GGA-PBEsol run on Cu2VN2Br (P-6m2) (remark: doubtful) finished: volume = 11.9 Å³ per atom
GGA-PBE run on Fe8Co5Ni3 (P2/m), -0.8% biaxial strain in the (001) plane finished: volume = 11.4 Å³ per atom
PET-OMat-S (machine-learned potential) run on WMoC (P3m1) finished: volume = 12.6 Å³ per atom
MACE-MPA-0+D3(BJ) (machine-learned potential) run on CrNbF6 (I4/mmm), (001) in-plane biaxial strain of +4.5% finished: volume = 18.4 Å³ per atom [measured: unstrained CrNbF6 (I4/mmm): volume 16.22 Å³/atom (293 K, diffraction)]
SevenNet-l3i5 (machine-learned potential) run on MnFe2PdNi2 (Cm), (001) in-plane biaxial strain of -1.2% finished: volume = 12.4 Å³ per atom
AM05 run on rock-salt GeSe (Fm-3m), +3% biaxial strain in the (001) plane finished: volume = 22.8 Å³ per atom [measured: unstrained GeSe (Pnma): volume 22.57 Å³/atom (diffraction)]
PET-OMAD-S (machine-learned potential) run on CdH2 (Fm-3m) finished: volume = 10.2 Å³ per atom
PET-MAD-S 1.6 (machine-learned potential) run on ZrNi (R-3m), at a pressure of 7.5 GPa finished: volume = 16.5 Å³ per atom [measured: ZrNi (Cmcm) at ambient pressure: volume 16.65 Å³/atom (diffraction)]
PET-MAD-S 1.6 (machine-learned potential) run on Al4C2Si (R3m) finished: volume = 13.7 Å³ per atom
GGA-PBEsol run on ordered Ba0.5Sr0.5ZrO3 (Amm2) finished: volume = 14.4 Å³ per atom
GGA-PBE run on tetragonal PbTiO3 (P4mm), at 16 GPa finished: volume = 11.6 Å³ per atom [measured: PbTiO3 (P4mm) at ambient pressure: volume 12.63 Å³/atom (diffraction)]
RPBE run on double perovskite Cs2NaYBr6 finished: volume = 40.7 Å³ per atom [measured: volume 36.12 Å³/atom (diffraction)]
r²SCAN run on InN (P63/mmc) finished: volume = 13.0 Å³ per atom [measured: InN (P63mc): volume 15.39 Å³/atom (diffraction)]
SevenNet-0 (machine-learned potential) run on YAlO3 (Imma), uniaxially strained by +1.5% along [001] finished: volume = 10.5 Å³ per atom [measured: unstrained YAlO3 (P63/mmc): volume 12.34 Å³/atom (diffraction)]
rev-vdW-DF2 run on PtCuAl4 (P4/mmm), at a pressure of 6 GPa finished: volume = 16.1 Å³ per atom
PET-MAD-S 1.6 (machine-learned potential) run on B1 ScN, (001) in-plane biaxial strain of -1.5% finished: volume = 11.0 Å³ per atom [measured: unstrained ScN (Fm-3m): volume 11.39 Å³/atom (diffraction)]
GGA-PBEsol run on ordered HfTa0.5Nb0.5N2 (P3m1), ordered P3m1 structure with 10% unlike-atom pairs finished: volume = 10.9 Å³ per atom
r2SCAN+rVV10 run on NbSeTe (P63mc) finished: volume = 25.0 Å³ per atom
GGA-PBEsol run on NbRu (Cmmm) finished: volume = 15.4 Å³ per atom [measured: NbRu (P4/mmm): volume 15.21 Å³/atom (diffraction)]
r²SCAN run on Co3Ni2Si10 (C2/m), uniaxially strained by -2% along [001] finished: volume = 12.5 Å³ per atom
CHGNet 0.3.0 (machine-learned potential) run on Cs2Cu2TiSe4 (P42/mcm) finished: volume = 28.3 Å³ per atom [measured: volume 27.08 Å³/atom (153 K, diffraction)]
MEAM (force field) run on MnCoNi2 (Pmmm), +0.75% uniaxial strain along [010] finished: volume = 11.3 Å³ per atom
GGA-PBEsol run on MnFe2Pd3Ni6 (Pm), uniaxially strained by -1.5% along [001] finished: volume = 11.8 Å³ per atom
PET-OMat-S (machine-learned potential) run on CsAgO (I4/mmm) finished: volume = 28.3 Å³ per atom [measured: volume 26.96 Å³/atom (diffraction)]
PET-OMat-S (machine-learned potential) run on PbSnSTe (Pmmn), +2.4% uniaxial strain along [001] finished: volume = 30.3 Å³ per atom
GGA-PBEsol run on PbGeSTe (R3m) finished: volume = 26.0 Å³ per atom
PBE+D3 run on GeSe2 (Ibam) finished: volume = 29.7 Å³ per atom
GGA-PBEsol run on TiCr3Al2C2 (P3m1), uniaxially strained by +3% along [11-20] finished: volume = 11.6 Å³ per atom
GGA-PBEsol run on NbMoC2 (P4/mmm) finished: volume = 10.6 Å³ per atom
GGA-PBE run on spinel Co3S4, (001) in-plane biaxial strain of -1% finished: volume = 14.2 Å³ per atom [measured: unstrained Co3S4 (Fd-3m): volume 14.91 Å³/atom (diffraction)]
GGA-PBE run on Sr2TiRuO6 (I4/m) finished: volume = 12.3 Å³ per atom
MACE-MPA-0 (machine-learned potential) run on tetragonal perovskite KNbO3 finished: volume = 13.7 Å³ per atom [measured: volume 12.98 Å³/atom (diffraction)]